Simulation summary

sphalerite ZnSe | DFT-r2SCAN | net magnetic moment: 0.00 μB/atom
tetragonal perovskite NbKO3 | DFT-r2SCAN | formation energy: -2.78 eV/atom; vs measured: NbKO3 (orthorhombic perovskite, Amm2): formation enthalpy -1336 kJ/mol (powder, 298 K, oxide melt solution calorimetry with thermochemical cycle)
cubic Mo4SrNa3O12 (Im-3m, #229) | DFT-r2SCAN | computed band gap: 0.00 eV
rock-salt EuS | DFT-r2SCAN | largest atomic moment: 6.79 μB | magnetisation: 1.61 T | size of the spin polarisation at Fermi level: 87 % | lead of parallel spins over the best other order: 27 meV per magnetic atom; vs measured: saturation magnetisation 1.488 T (0 K)
InSb-I | r2SCAN+rVV10 | net magnetic moment: 0.00 μB/atom
trigonal POF3 (P-3m1, #164) | r2SCAN+rVV10 | volume: 13.9 Å³/atom
wurtzite ZnO (P63mc), density: 18, kelvin: 300, masses: electron 0.2 hole 2.94 | the equilibrium of acceptors and holes | Fermi level at 300 K, above the valence-band top: 1.48 eV
rhombohedral Zn2MgO3 (R3m, #160), gap: name QSGW with the vertex gap 4.593 direct_gap 4.593, wavelength: 222 | DFT-r2SCAN | absorption coefficient at 222 nm: 15.46 per μm | computed Kane energy of the transition across the least direct gap: 3.09 eV
monoclinic POCl2F (P21/c, #14) | r2SCAN+rVV10 | formation energy: -1.73 eV/atom
cubic MnNiLa2O6 (Fm-3m, #225) | spin Monte Carlo | net moment as a share of the spins' sum: 100 %
cubic GaP, thickness: 1500, lifetime: 10 | a simulation of the tandem cell | fill factor of the top cell: 88 %
β-Sn (I41/amd, #141) | DFT-r2SCAN | formation energy: 0.13 eV/atom; vs measured: Sn (grey, Fd-3m): formation enthalpy -2.1 kJ/mol (298 K)